DFT results

Measurements on C18H4Cl4N4S4 (P-1) at ambient pressure find a volume of 13.47 Å³/atom (93 K, diffraction). C18H4Cl4N4S4 [P-1] (at 2 GPa) was studied in rVV10, where its V/N equals 12.2 Å³ per atom. As measured, unstrained SrFeO3 (perovskite type, Pm-3m) has a = 3.869 Å. As measured, unstrained SrFeO3 (perovskite, Pm-3m) has a density of 5.488 g/cm³ (from unit-cell volume). Within r²SCAN, cubic perovskite SrFeO3 [Pm-3m] (-1% biaxial strain in the (111) plane) is found to have an a-axis lattice constant of 3.815 Å, a D_calc of 5.728 g/cm3, a mean nearest-neighbour distance of 2.063 Å, a shortest bond length from Fe to its first coordination sphere of 1.907 Å, a first-shell Fe bond distance (max.) of 1.907 Å and a (111) out-of-plane strain of 0.490 %. Within PBEsol, CuGaCl3Br [P1] is found to have a lowest zone-centre optic mode frequency (negative when imaginary) of 44.50 cm⁻¹, a mean electronic dielectric constant ε∞ of 3.543 and a directionally averaged long-wavelength refractive index of 1.882. Within SevenNet-0 (machine-learned potential), BaMnO2 [P3121] (remark: without LO-TO splitting) is found to have a highest optical phonon frequency at Γ of 561 cm⁻¹. Within PBEsol, eta-AuSn4 [Ccce] (+1.8% shear strain between [001] and [100]) is found to have a D(E) averaged from about 0.2 eV below to about 0.2 eV above EF of 0.442 states/eV per atom, a strain energy Es of 0.966 meV per atom and a shearing stress of 0.680 GPa. Within PBEsol, ordered Sn0.75Ge0.25Te [P2/c] (-1.5% uniaxial strain along [001]) is found to have a V/N of 29.4 Å³ per atom. Within PBEsol, Mn3FePt2 [P4/mmm] (on the lattice of Mn3FeNi2) is found to have a mean nearest-neighbour distance of 2.385 Å and a ⟨d⟩ from the Pt site to its 14 NNs of 2.685 Å. Ni5Ag4 [I4/mmm] was studied in WC, where its calculated band gap equals 0.00 eV. ordered MgS0.8Te0.2 [I-4] was studied in PBEsol, where its calculated minimum direct band gap equals 2.808 eV. Within PBEsol+DMFT, TiMnTe8 [P422] is found to have a long-time d-shell moment in the paramagnet (maximum over sites) of 3.853 μB and an instantaneous d-shell moment (maximum over sites) of 3.962 μB. CsIn3 [I-4m2] (-0.5% uniaxial strain along [001]) was studied in PET-OMAD-S (machine-learned potential), where its strain energy Es equals 0.117 meV per atom and its stress along the uniaxial loading direction (positive for tension) equals -0.213 GPa. Nb6MnIn [Pm-3] was studied in HSE06, where its lowest zone-centre optic mode frequency (negative when imaginary) equals 97.30 cm⁻¹.